Simulation summary

compound	symmetry	case	measured	theory	remark	result
MgSb2O6	P-421m	on the lattice of MgBi2O6	unstrained MgSb2O6 (P42/mnm): optical gap = 4.3 eV (powder, optical)	B1WC	-	calculated direct gap Eg,dir 1.060 eV
titanium orthosilicate	I4_1/a	+4.5% axial strain in the [110] direction	-	DD-r2SCANH	-	calculated direct gap Eg,dir 4.157 eV
C2H5N11O2	P-1	under an applied pressure of 4.5 GPa	-	rVV10	-	calculated direct gap Eg,dir 1.532 eV
Sr2GeO2Te2	C2/m	-	-	HSE	-	calculated direct gap Eg,dir 1.453 eV
zinc telluride	R3m	-	ZnTe (cubic, F-43m): band gap = 2.26 eV (300 K)	DFT-LDA	-	calculated direct gap Eg,dir 1.397 eV
ordered RbAu3Sn0.5Ge0.5	R3m	-	-	HSE	-	calculated direct gap Eg,dir 0.300 eV
Si2H7NS	Cc	-0.75% biaxial strain in the (001) plane	-	HSE	doubtful: the cells may differ in a second way, such as a distortion that only some of them made, so their differences needn't come from the stated change	calculated direct gap Eg,dir 4.091 eV; direction-averaged hole mass mh (harmonic mean) 1.412 m0
GaAl4N5	Imm2	-	-	DD-PBE0	-	calculated direct gap Eg,dir 4.811 eV